Simulation summary

Q: What does PET-OMat-S (machine-learned potential) give for zincblende MgTe?
A: The bulk modulus is 30 GPa.

Q: What does GFN1-xTB (tight binding) give for AlB3P4 [P-43m] (+1.5% uniaxial strain along [111])?
A: The energy relative to the unstrained cell is 2.102 meV/atom and the uniaxial stress, positive in tension is 3.119 GPa.

Q: What does DFT-HSE06 give for Ge₂STe [Cm, No. 8] ([100] axis strained by +2.4%, remaining dimensions unchanged)?
A: The computed band gap is 0.85 eV.

Task: estimate the Vashishta (force field) result for 4H-SiC [P63mc] (-0.75% biaxial strain in the (0001) plane).
Answer: energy relative to the unstrained cell 1.634 meV/atom and mean in-plane stress, positive in tension -3.491 GPa

Task: estimate the vdW-DF-C09 result for ScNbP₂Br₂ [Pm, No. 6].
Answer: volume 22.8 Å³/atom

Q: What does PET-MAD-S 1.6 (machine-learned potential) give for Li₇TaO₆ [R3, No. 146] ([0001] axis strained by +4.5%, remaining dimensions unchanged)?
A: The energy relative to the unstrained cell is 10.09 meV/atom and the uniaxial stress, positive in tension is 7.388 GPa.

Q: What does DFT-PBEsol give for Ge₂CO₆ [C2, No. 5] ([010]–[100] shear strain: +1.5%)?
A: The hole mass (harmonic mean over directions) is 3.599 m_e, the energy relative to the unstrained cell is 0.264 meV/atom and the shear stress is 0.510 GPa.

Task: estimate the DFT (LDA) result for LaPd2In [P63/mmc] (at 2 GPa) (remark: doubtful: the average over energy may be far from the value at the Fermi level itself, and can even change the other way).
Answer: density of states within about 0.2 eV of the Fermi level 0.531 states/eV per atom

Q: What does PET-MAD-S 1.6 (machine-learned potential) give for a two-dimensional structure of Sc₄COCl₄ (biaxial in-plane strain ε = +1.5%)?
A: The energy relative to the unstrained cell is 4.309 meV/atom and the mean in-plane stress, positive in tension is 2.274 N/m.

Q: What does DFT-PBEsol give for antiperovskite Fe₃RhN [Pm3̄m, No. 221] (-0.5% isotropic strain within the (001) plane)?
A: The magnetic moment is 1.57 μB/atom.
Experiment gives unstrained Fe3RhN (Pm-3m) a saturation moment per atom of 1.66 μB (powder, saturation magnetisation).

Q: What does DFT-PBEsol give for FeCo₂Ga [Cmmm, No. 65] (+2% isotropic strain within the (001) plane)?
A: The density of states within about 0.2 eV of the Fermi level is 0.372 states/eV per atom, the spin polarisation near the Fermi level is 21.18 %, the largest spin moment on one atom is 2.752 μB, the energy relative to the unstrained cell is 6.009 meV/atom and the mean in-plane stress, positive in tension is 4.565 GPa.

Q: What does DFT-PBE give for ScYLu2O6 [R32] (at 12 GPa)?
A: The volume is 12.9 Å³/atom.

Task: estimate the MACE-MPA-0 (machine-learned potential) result for Nb2Cd3P4 [P-43m].
Answer: formation energy -0.08 eV/atom

Q: What does HSE06@PBE give for CdSnO₂ [P4mm, No. 99]?
A: The computed band gap is 1.24 eV.

Q: What does PBE+D3(BJ) give for GeS₂ [P4₂/nmc, No. 137]?
A: The energy relative to the I-42d structure is 21.20 meV/atom.

Q: What does PET-OMat-S (machine-learned potential) give for HgZn4Te5 [I-4]?
A: The shear modulus (Hill average) is 19.26 GPa, the Young's modulus (Hill average) is 49.94 GPa, the elastic constant C11 is 62.00 GPa, the elastic constant C12 is 27.72 GPa, the elastic constant C13 is 32.95 GPa and the elastic constant C33 is 56.37 GPa.

Task: estimate the PET-MAD-S 1.6 (machine-learned potential) result for HfSiO4 [R-3m] (-1.5% biaxial strain in the (0001) plane).
Answer: volume 22.6 Å³/atom
In experiments on unstrained HfSiO4 (I41/amd), the volume is 10.73 Å³/atom (diffraction).

Q: What does DFT-PBEsol give for PbSi₃ [P4̄m2, No. 115]?
A: The volume is 24.1 Å³/atom.

Task: estimate the DFT (LDA) result for PbZn₄Se₅ [Imm2, No. 44] (remark: doubtful).
Answer: electron effective mass 0.65 m_e

Q: What does DFT-PBEsol give for rutile CrO₂ (uniaxial [001] strain of +1%)?
A: The volume is 9.3 Å³/atom.
Experimentally, unstrained CrO2 (P42/mnm) has a volume of 9.50 Å³/atom (diffraction).

Task: estimate the GFN1-xTB (tight binding) result for TiO₂ [P3₂21, No. 154] (+0.8% isotropic strain within the (0001) plane).
Answer: volume 17.1 Å³/atom
When unstrained TiO2 (P42/mnm) is measured, the volume is 10.39 Å³/atom (diffraction).

Q: What does optB88-vdW give for GeSi₂C₂Sn [P3m1, No. 156] (biaxially strained by +2.25% in the (0001) plane, cell otherwise fixed)?
A: The density of states within about 0.4 eV of the Fermi level is 0.090 states/eV per atom.

Q: What does rigid-ion Morse (force field) give for MgZn₅O₆ [Cm, No. 8] (+1.6% isotropic strain within the (001) plane)?
A: The energy relative to the unstrained cell is 3.000 meV/atom and the mean in-plane stress, positive in tension is 2.539 GPa.

Q: What does DFT (LDA) give for NbWO₄ [P6̄m2, No. 187]?
A: The density of states within about 0.2 eV of the Fermi level is 0.425 states/eV per atom.

Task: estimate the DFT-PBEsol result for KLaZr₂O₆ [P4/mmm, No. 123] (remark: without LO-TO splitting).
Answer: highest zone-center phonon 756 cm-1

Task: estimate the DFT-PBE result for tetragonal SnP (-1% isotropic strain within the (001) plane).
Answer: lattice constant a 3.829 Å, lattice constant c 6.132 Å, density 5.529 g/cm³, mean distance to the nearest neighbour 2.633 Å, shortest distance from P to its first shell of neighbours 2.633 Å and longest distance from P to its first shell of neighbours 2.742 Å
Measurements on SnP (GeP type, tetragonal, I4mm) find a density of 5.68 g/cm³ (high-pressure phase quenched to ambient, powder X-ray diffraction). Measurements on unstrained SnP (I4mm) find a = 3.831, c = 5.963 Å.

Q: What does SCAN give for ReSnS₂Se₂ [P3m1, No. 156] (at p = 1.5 GPa)?
A: The computed band gap is 0.00 eV.

Task: estimate the DFT-PBEsol result for a two-dimensional structure of NaScI₄.
Answer: ionization potential 6.09 eV

Q: What does DFT-PBE give for Cd₂TeSe [P4̄m2, No. 115] (-4.5% isotropic strain within the (001) plane)?
A: The computed smallest direct gap is 0.307 eV.

Q: What does DFT-HSE06 give for BaSrO₄ [I422, No. 97]?
A: The computed band gap is 4.09 eV.

Q: What does DFT-r2SCAN give for V₃B₂ [P4/mbm, No. 127]?
A: The volume is 9.8 Å³/atom.
Experimentally, it has a volume of 10.02 Å³/atom (diffraction).

Task: estimate the DFT-PBEsol result for Hf2Ti3NbN6 [C2/m] (+2% biaxial strain in the (001) plane).
Answer: density of states within about 0.4 eV of the Fermi level 0.422 states/eV per atom, energy relative to the unstrained cell 15.36 meV/atom and mean in-plane stress, positive in tension 11.82 GPa